Simulation summary

CsKSeS [P3m1]; DFT-HSE06; lattice parameter along the a axis 5.285 Å; cell parameter along the c axis 6.389 Å; density 3.042 g/cm3; average distance from each atom to its closest neighbor 2.850 Å
K4BeP2 [R-3m]; DFT-PBEsol; lattice parameter along the a axis 5.489 Å; cell parameter along the c axis 24.93 Å; density 1.742 g/cm3; average distance from each atom to its closest neighbor 2.711 Å [experiment: a = 5.588, c = 25.132 Å (structure determination)]
InTlK₂Br₄ [#10]; DFT-r2SCAN; lattice parameter along the a axis 8.107 Å; b 4.682 Å; cell parameter along the c axis 8.187 Å; density 4.059 g/cm3; average distance from each atom to its closest neighbor 3.307 Å; angle β between the conventional lattice vectors a and c 109.3 degrees
AuCsF₆ [#166]; DFT-HSE06; lattice parameter along the a axis 8.180 Å; cell parameter along the c axis 8.182 Å; density 4.663 g/cm3; average distance from each atom to its closest neighbor 2.059 Å; d_min(Au–first shell) 1.895 Å; longest Au–X distance (X = first-shell neighbor) 1.895 Å
SnGe₃C₂ [#156], external pressure of 2.5 GPa; DFT-r2SCAN; lattice parameter along the a axis 3.579 Å; cell parameter along the c axis 8.973 Å; density 6.015 g/cm3; average distance from each atom to its closest neighbor 2.037 Å; d_min(Ge–first shell) 1.963 Å; longest Ge–X distance (X = first-shell neighbor) 2.150 Å
AuPd₂V [#123]; DFT-PBEsol; lattice parameter along the a axis 2.746 Å; cell parameter along the c axis 7.798 Å; density 13.02 g/cm3; average distance from each atom to its closest neighbor 2.659 Å
Sn₂Si₃Ge₃ [#6], +2% uniaxial deformation along [001]; DFT-r2SCAN; lattice parameter along the a axis 6.745 Å; b 4.061 Å; cell parameter along the c axis 7.222 Å; density 4.529 g/cm3; average distance from each atom to its closest neighbor 2.461 Å; d_min(Ge–first shell) 2.406 Å
KCsBr₂ [#166], external pressure of 3 GPa; DFT-HSE06; lattice parameter along the a axis 4.640 Å; cell parameter along the c axis 23.51 Å; density 3.771 g/cm3; average distance from each atom to its closest neighbor 3.257 Å; d_min(K–first shell) 3.191 Å; longest K–X distance (X = first-shell neighbor) 3.191 Å
SrCaCu4Si4 [Cmmm]; DFT-PBEsol (remark: doubtful: the k-mesh, or the interpolation on it, may be too coarse); lattice parameter along the a axis 5.762 Å; cell parameter along the c axis 5.789 Å
InKC₂O₆ [#148], (0001)-plane biaxial strain: +0.8%; DFT-r2SCAN; lattice parameter along the a axis 5.002 Å; cell parameter along the c axis 18.34 Å; density 3.434 g/cm3; average distance from each atom to its closest neighbor 1.517 Å; d_min(K–first shell) 2.722 Å; longest K–X distance (X = first-shell neighbor) 2.722 Å
WZn₃N₄ [#121]; DFT-r2SCAN; lattice parameter along the a axis 4.623 Å; cell parameter along the c axis 9.129 Å; density 7.421 g/cm3; average distance from each atom to its closest neighbor 1.937 Å; d_min(N–first shell) 1.878 Å; longest N–X distance (X = first-shell neighbor) 2.047 Å
WC-type HfS, (11-20)-plane biaxial strain: +1.2%; DFT-r2SCAN; lattice parameter along the a axis 3.416 Å; cell parameter along the c axis 3.476 Å; density 10.06 g/cm3; average distance from each atom to its closest neighbor 2.617 Å; d_min(Hf–first shell) 2.617 Å; longest Hf–X distance (X = first-shell neighbor) 2.630 Å [experiment: unstrained HfS (hexagonal, P-6m2): a = 3.375, c = 3.435 Å]
ScRbC₂O₆ [#148]; DFT-r2SCAN; lattice parameter along the a axis 5.099 Å; cell parameter along the c axis 18.08 Å; density 3.065 g/cm3; average distance from each atom to its closest neighbor 1.528 Å; mean nearest-neighbour (NN) separation for oxygen 1.282 Å
SiSe₂ [#164]; HSE06+D3; lattice parameter along the a axis 3.458 Å; cell parameter along the c axis 6.258 Å; density 4.768 g/cm3; average distance from each atom to its closest neighbor 2.444 Å; average bond length from Se to its 3 closest atoms 2.444 Å [experiment: SiSe2 (Ibam): density = 3.65 g/cm³]
SnSrO₃ [#221], external pressure of 10 GPa; DFT-r2SCAN; lattice parameter along the a axis 3.989 Å; density 6.655 g/cm3; average distance from each atom to its closest neighbor 2.160 Å; average of the 6 shortest interatomic distances from the Sn site 1.994 Å [experiment: SnSrO3 (orthorhombic, Pnma) at ambient pressure: density = 6.56 g/cm³ (powder, X-ray density)]
Ta₂La₅O₁₂ [#12]; DFT-r2SCAN; lattice parameter along the a axis 13.01 Å; b 6.097 Å; cell parameter along the c axis 7.835 Å; density 6.989 g/cm3; average distance from each atom to its closest neighbor 2.203 Å; angle β between the conventional lattice vectors a and c 107.3 degrees